{"compound": "Al3InPAs3", "space_group": "Pm, no. 6", "system": "substitutional Pb impurity at the Al site (next to 4 As), 1 out of 12", "method": "PBE", "calculated max. energy gap near EF [eV]": 0.688, "calculated energy gap between occupied and unoccupied states [eV]": 0.000}
{"compound": "InTe", "system": "Pb substituting for In in a sheet, 5.56% Pb", "method": "HSE06", "calculated max. energy gap near EF [eV]": 0.883, "calculated energy gap between occupied and unoccupied states [eV]": 0.414, "net spin magnetic moment per cell [Bohr magnetons]": 1, "largest atomic spin magnetic moment [Bohr magnetons]": 0.147}
{"compound": "Hf2ZrTiO8", "space_group": "Pm, no. 6", "system": "neutral O monovacancy (site 2 of 8), 24-atom simulation cell", "method": "PBE+U", "remark": "doubtful", "calculated max. energy gap near EF [eV]": 2.585, "calculated energy gap between occupied and unoccupied states [eV]": 0.899}
{"compound": "CuAu-ordered Ga2PAs", "space_group": "P-4m2", "system": "Ge substituting for Ga, 6.25% Ge", "measured": "undoped Ga2PAs (alloy, F-43m): band gap = 2.0 eV (300 K)", "method": "PBE+D3(BJ)", "calculated max. energy gap near EF [eV]": 0.792, "calculated energy gap between occupied and unoccupied states [eV]": 0.000}